First-principles data

| Formula | Space group | Functional | Atomic volume [Å3/atom] | lab value |
|---|---|---|---|---|
| lead metastannate | C2/m, no. 12 | DFT-HSE06 | 15.0 | PbSnO3 (Fd-3m): volume 15.39 Å³/atom (diffraction) |
| Sc2Br4ICl | Cm | MACE-MPA-0+D3(BJ) (machine-learned potential) | 31.0 | - |